DFT results

As measured, AlTi2N (P63/mmc) has a shear modulus of 112 GPa (ultrasonic pulse echo) and a Young's modulus of 285 GPa (211 MAX phase). r2SCAN predicts that AlTi2N MAX phase has a G of 130 GPa and a Young's modulus of elasticity of 311 GPa.